Ta2Mo4C5 (space group P1); HSE06 hybrid DFT; calculated band gap: 0.00 eV
Pd$_2$La$_3$Ge$_4$ (space group C2/m); DFT (PBEsol); calculated band gap: 0.00 eV
Cu$_2$PtCo$_2$ (space group Immm); HSE06 hybrid DFT; calculated band gap: 0.00 eV
RuNiLaGe$_2$ (space group I$\bar{4}$m2), (100) surface, film thickness 12.2 Å; HSE06 hybrid DFT; calculated band gap: 0.00 eV
Zn$_3$Be$_2$SSe$_4$ (space group I$\bar{4}$m2), (100) surface, film thickness 5.7 Å; HISS; calculated band gap: 2.87 eV
YAg2In, (110) film, about 10 Å thick; HSEsol; calculated band gap: 0.00 eV
ordered In$_{0.25}$Ga$_{0.75}$As$_{0.125}$P$_{0.375}$Sb$_{0.5}$ (space group Fmm2); HSE06 hybrid DFT; calculated band gap: 0.66 eV
Al$_3$ZnTi$_2$ (space group P6$_3$/mmc), (10$\bar{1}$0) surface, film thickness 4.4 Å; r2SCAN meta-GGA; calculated band gap: 0.00 eV
Mg2Sc3Zr (space group P4/mmm); DFT (PBEsol); calculated band gap: 0.00 eV
MgZnSe2 (space group Pmc21), (010) surface, 14.2 Å film; HSEsol; calculated band gap: 2.97 eV
Mo$_3$Ta$_5$ (space group C2/m), (010) surface, film thickness 8.0 Å; HISS; calculated band gap: 0.00 eV
ReMoS$_4$ (space group C2/m), isolated sheet, 1 ML; PBEsol+DMFT; calculated band gap: 0.00 eV
In$_2$Sb$_4$Se$_4$Te$_5$ (space group Cm), isolated sheet, 2 layers thick; HSEsol; calculated band gap: 0.57 eV
TlYGeBr$_6$ (space group P312); DFT (PBEsol); calculated band gap: 3.08 eV
SnPb$_4$S$_5$ (space group I4/m); HISS+SOC; calculated band gap: 0.25 eV; vs measured: Pb0.8Sn0.2S (alloy, Pnma): band gap = 1.22 eV (295 K, diffuse reflectance)
FePd2Al4 (space group R-3m); r2SCAN meta-GGA; calculated band gap: 0.00 eV